Calculated properties

## MgBe2ZnS4 (space group P-42m), +2% biaxial strain in the (001) plane
B3PW91 results
calculated band gap: 4.6 eV

## AlGaIn2P4 (space group Cm), (100)-plane biaxial strain: -1.2%
evGW0@PBEsol results
calculated smallest direct gap: 1.949 eV

## Ta2Zr (space group Fd-3m)
PET-MAD-S 1.6 (machine-learned potential) results
volume: 20 Å³ per atom

## MgCsSbBr6 (space group P312), at 1.5 gigapascals
GGA-PBEsol results
remark: without LO-TO splitting
highest zone-center phonon frequency: 265 cm⁻¹

## In2GaNaCl6 (space group R-3)
HSE results
calculated band gap: 3.4 eV

## Al2In4NSb2As3 (space group Pm)
GGA-PBEsol results
longitudinal speed of sound in a polycrystal: 4.182 km/s
transverse speed of sound in a polycrystal: 2.197 km/s
elastic Debye temperature: 247.6 K

## Al2BaO4 (space group Ama2)
MACE-MPA-0 (machine-learned potential) results
formation energy: -3.2 eV per atom
experimental value: Al2BaO4 (P63): formation enthalpy = -2324 kJ/mol (298 K, Kubaschewski's thermochemical tables)

## AgCN (space group R3m)
QSGW results
calculated smallest direct gap: 7.518 eV

## Mo3WO12 (space group Cm), at 2 GPa
GGA-PBEsol results
remark: doubtful
mean electronic relative permittivity: 5.992
long-wavelength refractive index (mean over directions): 2.448

## Y3LaC8 (space group Immm)
MACE-MPA-0 (machine-learned potential) results
shear modulus (Hill average): 31.81 GPa
Young's modulus (Hill average): 86.49 GPa
highest zone-centre vibration of the computed cell: 1673 cm⁻¹
energy of mixing from YC2 and LaC2 in the I4/mmm structure: 32.23 meV/atom
Poisson's ratio (Hill average): 0.359
longitudinal speed of sound in a polycrystal: 5.572 km/s

## PtBa3O4 (space group I4/mmm)
HSE results
remark: doubtful
mean electron effective mass: 0.72 electron masses

## RhCoLa2Si6 (space group Amm2)
r²SCAN+rVV10 results
density of states within about 0.4 eV of the Fermi level: 0.332 states/eV per atom
energy of mixing from LaCoSi3 and LaRhSi3 in the I4mm structure: -2.382 meV/atom